Computed values

DFT (PBEsol) gives Ni₄PtFe₃ [P4/mmm] (+1% [001] uniaxial strain, lateral dimensions fixed) a net magnetic moment μ of 1.42 μB/atom. DFT-LDA gives wurtzite InP [P63mc] a theoretical Eg^dir of 0.658 eV. As measured, InP (P63mc) has a band gap of 1.42 eV (nanostructure, 300 K, photoluminescence). RPBE gives TiVSi2 [Pmmm] a theoretical energy gap of 0.00 eV. DFT (PBE) predicts that CdAgHf₂ [P4mm] has a bulk modulus B0 of 96 GPa.